formula; symmetry; system; functional; remark; result; experimental value
BAl3As4; Amm2, orthorhombic; Pm order; GGA-PBE; doubtful: it includes the strain energy of another functional's geometry; configurational energy (Amm2 ordering taken as zero) -0.004 meV per atom; -
BeCu3O4; P3m1, trigonal; -; DFT-LDA; -; "N(E) within ~0.2 eV of EF 0.781 states/eV per atom; largest atomic spin magnetic moment 0.005 Bohr magnetons"; -
ordered W0.75Mo0.25S2; Imm2, orthorhombic; +3% shear strain between [001] and [010]; GFN1-xTB (tight binding); -; theoretical band gap Eg 1.41 eV; W0.75Mo0.25S2 (alloy, P63/mmc): optical gap 1.9 eV (1 layer, reflectance contrast at room temperature)
AlInN2; R-3m; -; LDA (VWN); -; theoretical band gap Eg 1.83 eV; Al0.5In0.5N (alloy, wurtzite, P63mc): optical gap 2.56 eV (film, sputtered on sapphire, degenerate n-type 10^20-10^21 cm-3, Burstein-Moss shifted)
ClF3; Cmc21; -; DFT-LDA; doubtful; CBM effective mass 3.49 m₀; -
Ba2TiSnO6; P4/mmm, tetragonal; +2.4% uniaxial strain along [001], other dimensions held; LDA+U; -; CBM effective mass 0.31 m₀; -
Mn2Co2OF6; Fd-3m, cubic; -; r2SCAN meta-GGA; -; largest atomic spin magnetic moment 4.640 Bohr magnetons; -
NiFe; Pm-3m, cubic; at 5 GPa; LAK; -; "N(E) within ~0.2 eV of EF 1.402 states/eV per atom; spin polarization P close to the Fermi level -79.69 %; largest atomic spin magnetic moment 3.209 Bohr magnetons"; NiFe (alloy, Fm-3m) at ambient pressure: ordered moment 2.6 μB (for Fe, neutron diffuse scattering)
CoPt; Pm-3m, cubic; -; AM05; -; "N(E) within ~0.2 eV of EF 1.678 states/eV per atom; spin polarization P close to the Fermi level -86.32 %; largest atomic spin magnetic moment 1.970 Bohr magnetons"; CoPt (P4/mmm): ordered moment 1.7 μB (powder, for Co, neutron diffraction)
In2GaAl3N6; Cm, monoclinic; -; HSE06@PBE; -; theoretical lowest direct bandgap 2.821 eV; -
ScSb3SeTe5; Pm, monoclinic; -; PBE+D3(BJ); -; E_form -0.43 eV/atom; -
ordered Cd0.5Hg0.5Te; P3m1, trigonal; -2% uniaxial strain along [11-20]; r2SCAN meta-GGA; -; V/N 35.2 Å³/atom; -
Mn2FePd3; Cmmm, orthorhombic; +3.6% shear strain between [100] and [001]; DFT-LDA; doubtful; longest Fe bond length in the first coordination shell 2.676 Å; -
CuCo2Ni; Pmm2, orthorhombic; +2.25% shear strain between [100] and [001]; MACE-MPA-0 (machine-learned potential); -; "energy difference ΔE with respect to the unstrained lattice 1.358 meV per atom; τ 1.739 GPa"; -
SiC4; R3m, rhombohedral; -2% biaxial strain in the (0001) plane; MEAM (force field); -; V/N 6.9 Å³/atom; -
AlCu3; Pmm2; on the lattice of NiCu3; GGA-PBEsol; doubtful; mean Fermi speed 8.113 10⁵ m/s; -
Sc2InAlN4; R-3m; -1.2% biaxial strain in the (0001) plane; GGA-PBEsol; -; CBM effective mass 0.50 m₀; -
BiSbSe2Te; R3m, rhombohedral; -1% uniaxial strain along [1-100]; PET-OMAD-S+D3(BJ) (machine-learned potential); -; "energy difference ΔE with respect to the unstrained lattice 0.483 meV per atom; uniaxial normal stress (compression negative) -0.568 GPa"; -
ordered Hf0.5Zr0.5; P-6m2, hexagonal; -; GGA-PBEsol; -; "N(E) within ~0.2 eV of EF 0.908 states/eV per atom; mean Fermi speed 3.290 10⁵ m/s; total energy with respect to the CuPt structure type -56.10 meV per atom"; -
In7AlN3Sb5; P3m1; -; GGA-PBEsol; -; "D_calc 5.919 g/cm3; mean nearest-neighbour distance 2.427 Å; unit cell dimension a 4.168 Å; lattice parameter c 27.63 Å; mean distance d_avg of the 4 nearest atoms from the N site 2.325 Å"; -
ThB12; Fm-3m; +1.2% biaxial strain in the (111) plane; GGA-PBEsol; -; V/N 8.5 Å³/atom; -
In2GaAl3P6; Cm, monoclinic; -; GFN1-xTB (tight binding); -; lowest optical-branch frequency at the BZ center (negative for an imaginary mode) 48.05 cm⁻¹; -
O3-NiO2; -; +1.2% biaxial strain in the (0001) plane; PBE+D3(BJ); -; theoretical lowest direct bandgap 1.084 eV; -
rock-salt AgCl; -; on the lattice of NaCl; r²SCAN+D3(BJ); -; theoretical band gap Eg 1.43 eV; unstrained AgCl (Fm-3m): band gap 3.0 eV